1. Nb₅Al₂C₃ (niobium aluminum carbide) (#166): PET-OMAD-S (machine-learned potential) c44 133.2 GPa
2. FeCoB2 (I-4m2): SevenNet-l3i5 (machine-learned potential) c44 108.9 GPa
3. La₂CoNiS₆ (lanthanum cobalt nickel sulfide) (#148): MACE-MPA-0 (machine-learned potential) c44 22.08 GPa
4. face-centered cubic Ti: DFT-LDA c44 57.41 GPa, VRH Poisson's ratio 0.374, polycrystalline longitudinal sound velocity 5.795 km s⁻¹, aggregate shear-wave velocity V_S 2.599 km s⁻¹, Debye temperature from elastic constants 346.0 K [expt.: Ti (P63/mmc): Poisson's ratio 0.31 (polycrystal, 298 K), longitudinal speed of sound 5.99 km/s (298 K), transverse speed of sound 3.125 km/s (polycrystal, 295 K), Debye temperature 430 K (approximate)]